Simulation summary

Calculations on BAl3SbAs3 (P3m1) with PET-OMAD-S (machine-learned potential) yield a formation energy of -0.03 eV/atom. With LDA, we obtain for HgPb4S5 (R-3m) a volume of 24.2 Å³/atom. With PBEsol, we obtain for Ta5Cu (Cmmm) (remark: without LO-TO splitting) a highest zone-center phonon frequency of 185 cm-1. With PBEsol, we obtain for MgZn4O5 (I-4) a calculated smallest direct gap of 1.117 eV. As measured, Zn0.8Mg0.2O (alloy, Fm-3m) has a smallest direct gap of 4.73 eV (film, abstract says band gap). With GFN1-xTB (tight binding), we obtain for rhombohedral B4N2PAs (#160) (remark: without LO-TO splitting) a highest zone-center phonon frequency of 1012 cm-1. With r2SCAN, we obtain for Ca2La4In2SO (I4/mmm) a formation energy of -1.35 eV/atom. With r2SCAN, we obtain for orthorhombic Li2GeSe2Te (#44) (under biaxial strain of +3% in the (001) plane, other dimensions fixed) a lowest optical phonon at the zone centre (negative if imaginary) of 63.36 cm⁻¹. Calculations on ZrIr2Ga (I4/mmm) with PBEsol (remark: without LO-TO splitting) yield a highest zone-center phonon frequency of 236 cm-1.